{"formula": "MgFe2Ni3Sb3", "sg": "I-4m2", "xc": "r2SCAN", "V/N [Å^3/atom]": 17.1}
{"formula": "Mo3Co2BeC", "sg": "Fd-3m", "xc": "r2SCAN", "V/N [Å^3/atom]": 11.7}
{"formula": "PtIr₂RuW", "sg": "C2/m, monoclinic", "xc": "r2SCAN", "V/N [Å^3/atom]": 14.5}
{"formula": "silver indium sulfide", "sg": "P6₃mc, hexagonal", "xc": "r2SCAN", "V/N [Å^3/atom]": 21.7, "measured": "AgInS2 (R-3m): volume 19.76 Å³/atom (diffraction)"}
{"formula": "GaSe", "sg": "P21/c", "xc": "vdW-DF-cx", "V/N [Å^3/atom]": 22.5, "measured": "GaSe (P63/mmc): volume 24.13 Å³/atom (diffraction)"}
{"formula": "PtNiCo₆", "sg": "P6̄m2, hexagonal", "xc": "r2SCAN", "V/N [Å^3/atom]": 11.4}
{"formula": "Zr₂PbBaO₆", "sg": "Imm2, orthorhombic", "xc": "r2SCAN", "V/N [Å^3/atom]": 14.8}
{"formula": "Pt₅V₄Sc", "sg": "P4/m, tetragonal", "xc": "PBEsol", "V/N [Å^3/atom]": 14.4}